Crystal, Case, Method, Volume [Å³/atom], experimental value
hexagonal hafnium diboride, +3% uniaxial strain along [0001], r2SCAN meta-GGA, 10.1, unstrained HfB2 (P6/mmm): volume 9.90 Å³/atom (diffraction)